Crystal; Symmetry; Case; Functional; Remark; Result; lab value
Ta2RuNiSn2; I-42d, #122; -; PBEsol; -; me* 0.65 m_e; -
CdSnBr6; R-3; -; PBEsol; -; Debye temperature derived from elastic moduli 165.4 K; -
Ta4Cr3; P6/mmm, #191; -; PBEsol; -; cell volume per atom 15 Å3/atom; -
SrSeF6; C2/m, #12; -; PBEsol; without LO-TO splitting; highest optical phonon frequency at Γ 568 cm-1; -
GeTiO3; R-3, #148; -; r2SCAN; doubtful; lattice contribution to the c-axis thermal conductivity at room temperature 1.805 W/(m·K); -
Sc2GeTe; R3m, #160; -; r2SCAN; -; calculated band gap Eg 0.0 eV; -
Sr3Sc2O5S; P4/mmm; +0.75% biaxial strain in the (001) plane; M08-HX; -; calculated band gap Eg 6.8 eV; -
BaSr2Y; P4/mmm, #123; -; HSE03; -; cell volume per atom 51 Å3/atom; -
palladium silicide; I4/mmm, #139; -; PET-OMAD-S (machine-learned potential); -; "shear modulus (VRH average) 42.98 GPa; Young's modulus (Voigt–Reuss–Hill average) 119.1 GPa; polycrystalline Poisson's ratio ν (Hill average) 0.386; aggregate compressional wave velocity VP 4.887 km s⁻¹; transverse wave speed cT in a polycrystalline solid 2.106 km s⁻¹; Debye temperature derived from elastic moduli 295.6 K"; Pd2Si (P-62m): Debye temperature 337 K (calorimetric, low-temperature specific heat)
SrMgAgAl2; Imm2, #44; lattice parameters set to SrMgInAl2 values; HISS; -; calculated band gap Eg 0.0 eV; -
Ca4PBiBr2; P2/m, #10; -; PBEsol; -; K0 32 GPa; -
BaRh2Cu; R-3m, #166; -; PBEsol; -; "wavenumber of the lowest-lying optical phonon at the Brillouin zone centre (negative if imaginary) 42.45 cm-1; phonon-limited basal-plane resistivity at room temperature 38.40 μΩ-cm; c-axis ρe-ph at room temperature 604.5 μΩ-cm; λep 0.323; electron MFP at room temperature 5.816 nm"; -
SnCl3Br; Pmn2_1, #31; external pressure of 4.5 GPa; r2SCAN+D3(BJ); -; calculated min. direct gap 2.922 eV; -
IrPtNiSi3; R3m; on the lattice of CoPtNiSi3; PBEsol; -; electronic density of states near the Fermi level (within about 0.2 eV) 0.437 states/eV per atom; -
ilmenite-type zinc metagermanate; -; -; evGW0@r2SCAN; -; calculated band gap Eg 5.1 eV; -
Mg4Se3O5; R3, #146; -; r2SCAN; -; ΔHf -1.5 eV/atom; -
TiTaRu2; Cmcm, #63; -; HSE06; -; cell volume per atom 15 Å3/atom; -
K2TaNbO6; Imm2, #44; +2% (010) biaxial strain, out-of-plane dimension fixed; r2SCAN; -; "avg. NN distance rNN 2.082 angstrom; shortest O–X distance (X in the first shell) 1.881 angstrom; longest O bond length in the first coordination shell 2.229 angstrom"; -
CsCuS; Cmcm, #63; -1.2% uniaxial deformation along [010]; PBEsol; -; εs 8; -
Zr4P2Se3S; Pm, #6; -; r2SCAN+D3(BJ); -; cell volume per atom 22 Å3/atom; -
Co2ZnGe2; P-3m1, #164; -; HSE06; -; electronic density of states near the Fermi level (within about 0.2 eV) 0.395 states/eV per atom; -
Ca3SeC3; P-6m2, #187; -; HSE06; -; calculated min. direct gap 2.775 eV; -
TaV3Pd4; I4mm, #107; -; PET-OMat-S (machine-learned potential); -; K0 181 GPa; -
ZrCoGe; P4/nmm; -; PBEsol+DMFT; -; calculated band gap Eg 0.0 eV; -
lithium hydrosulfide; Ama2, #40; -; HSE06; -; calculated band gap Eg 4.7 eV; -
VRu2Mg; Fm-3m; at 10 GPa; r2SCAN; without LO-TO splitting; highest optical phonon frequency at Γ 386 cm-1; -
Hf3Zn2In; P4/mmm, #123; +0.5% uniaxial deformation along [001]; PBEsol; -; calculated band gap Eg 0.0 eV; -
Sc4HfTiIr6; C2/m, #12; -; PBEsol; without LO-TO splitting; highest optical phonon frequency at Γ 294 cm-1; -
Ba3PCl3; Pm-3m, #221; -; TASK; -; me* 0.49 m_e; -
Ti3GaC; Cmcm, #63; -; r2SCAN; -; cell volume per atom 14 Å3/atom; -
CoZn3Te4; P-42m, #111; -; PBEsol; -; "D_calc 5.908 g cm⁻³; avg. NN distance rNN 2.556 angstrom; lattice constant a 6.008 angstrom; c-axis lattice parameter 5.960 angstrom; average nearest-neighbor distance at the 4-coordinate Co site 2.517 angstrom"; -
Ni3In; I4/mmm; -; PBEsol; -; Debye temperature derived from elastic moduli 351.6 K; Ni3In (P63/mmc): Debye temperature 297 K (single crystal, calorimetric, low-temperature specific heat)